Computed values

crystal & symmetry & case & functional & remark & result & measured \\
\hline
titanium monosilicide (TiSi) & Cmmm, No. 65 & - & PW91 & - & density of states within about 0.2 eV of the Fermi level 0.569 states/eV per atom; mean Fermi velocity 4.669 10⁵ m/s & - \\
NbWO$_4$ (niobium tungsten oxide) & Cmmm, No. 65 & - & PBE & - & density of states within about 0.2 eV of the Fermi level 0.497 states/eV per atom; shear modulus (Hill average) 121.5 GPa; Young's modulus (Hill average) 315.1 GPa & - \\
AuCu3-type lanthanum tristannide & - & - & PBEsol & doubtful & density of states within about 0.2 eV of the Fermi level 0.584 states/eV per atom; mean Fermi velocity 6.271 10⁵ m/s & - \\
CsCl-type LiAg & - & (110) slab, 13.2 Å thick film & PBE+D3 & doubtful & density of states within about 0.2 eV of the Fermi level 0.304 states/eV per atom & - \\
PdWO$_4$ (palladium tungsten oxide) & Cmmm, No. 65 & 2D slab, 2L & LDA & doubtful & density of states within about 0.2 eV of the Fermi level 0.284 states/eV per atom & - \\
vanadium dioxide (VO$_2$) & - & (100) thin film, slab thickness of about 11 Å & vdW-DF-cx & - & density of states within about 0.2 eV of the Fermi level 0.475 states/eV per atom; spin polarisation near the Fermi level 82.88 %; largest spin moment on one atom 1.287 μB & - \\
Hf$_2$ZrCN$_2$ & Imm2, No. 44 & (010) slab, 4.6 Å thick film & WC & - & density of states within about 0.2 eV of the Fermi level 0.381 states/eV per atom & - \\
nickel monoaluminide (NiAl) & - & (110) thin film, thickness of about 8 Å, with substitution of the outermost Al by Ti & revPBE & - & density of states within about 0.2 eV of the Fermi level 0.588 states/eV per atom & - \\
PdTa$_2$S$_3$Se$_3$ & Cm, No. 8 & - & optB88-vdW & - & density of states within about 0.2 eV of the Fermi level 0.179 states/eV per atom & - \\
CuSnO2 & P4mm & sheet, 2 layers & PBE+D3 & doubtful & density of states within about 0.2 eV of the Fermi level 0.317 states/eV per atom & - \\
silver (Ag) & - & (111) slab, 14.4 Å thick film & SCC-DFTB (tight binding) & - & density of states within about 0.2 eV of the Fermi level 0.349 states/eV per atom & - \\
L11 PtPd & R$\bar{3}$m, No. 166 & (11$\bar{2}$0) slab, 7.0 Å thick film & PBE & - & density of states within about 0.2 eV of the Fermi level 1.913 states/eV per atom & - \\
ferrite (iron) & - & (001) slab, 5.7 Å thick film & PBEsol & - & density of states within about 0.2 eV of the Fermi level 1.421 states/eV per atom; spin polarisation near the Fermi level -64.26 %; largest spin moment on one atom 2.938 μB & - \\
B2 ScRu & Pm$\bar{3}$m, No. 221 & (110) slab, 9.1 Å thick film & PBEsol & - & density of states within about 0.2 eV of the Fermi level 0.976 states/eV per atom & - \\
hcp lead & - & (10$\bar{1}$0) slab, 9.0 Å thick film & rev-vdW-DF2 & - & density of states within about 0.2 eV of the Fermi level 0.651 states/eV per atom & - \\
L10 FeNi & - & (110) slab, 3.5 Å thick film & AM05 & - & density of states within about 0.2 eV of the Fermi level 0.995 states/eV per atom; spin polarisation near the Fermi level -64.32 %; largest spin moment on one atom 2.880 μB & - \\
ordered Ta$_{0.8}$Nb$_{0.2}$C & - & (100) thin film, slab thickness ca. 9 Å, Miller indices {211} in the underlying cubic lattice, W substitution at the outermost Ta positions & optB86b-vdW & - & density of states within about 0.2 eV of the Fermi level 0.416 states/eV per atom & - \\
ordered Ta$_{0.5}$Nb$_{0.5}$C & P4/mmm, No. 123 & (110) slab, 6.6 Å thick film & LDA & doubtful & density of states within about 0.2 eV of the Fermi level 0.427 states/eV per atom & - \\
FeNiB$_2$ (iron nickel boride) & Amm2, No. 38 & (110) slab, 6.2 Å thick film & RPBE & - & density of states within about 0.2 eV of the Fermi level 0.490 states/eV per atom; spin polarisation near the Fermi level -8.70 %; largest spin moment on one atom 1.315 μB & - \\
diyttrium carbide electride & - & (11$\bar{2}$0) slab, 9.0 Å thick film & r²SCAN & - & density of states within about 0.2 eV of the Fermi level 0.926 states/eV per atom & - \\
Co-Ni compound CoNi & P4/mmm, No. 123 & - & LDA & - & density of states within about 0.2 eV of the Fermi level 1.235 states/eV per atom; spin polarisation near the Fermi level -69.41 %; largest spin moment on one atom 1.589 μB & CoNi (alloy, Fm-3m): ordered moment 1.8 μB (for Co, neutron diffuse scattering) \\
Rb$_2$SbCl$_6$ & - & (111) thin film, slab thickness of about 12 Å & BLYP & - & density of states within about 0.2 eV of the Fermi level 0.381 states/eV per atom & - \\
ordered GaP$_{0.5}$Sb$_{0.5}$ & R3m, No. 160 & - & vdW-DF & - & density of states within about 0.2 eV of the Fermi level 0.041 states/eV per atom & - \\
L10 NiPt & P4/mmm & (110) surface, 3.8 Å film & LDA & - & density of states within about 0.2 eV of the Fermi level 1.826 states/eV per atom; spin polarisation near the Fermi level -30.74 %; largest spin moment on one atom 0.665 μB & - \\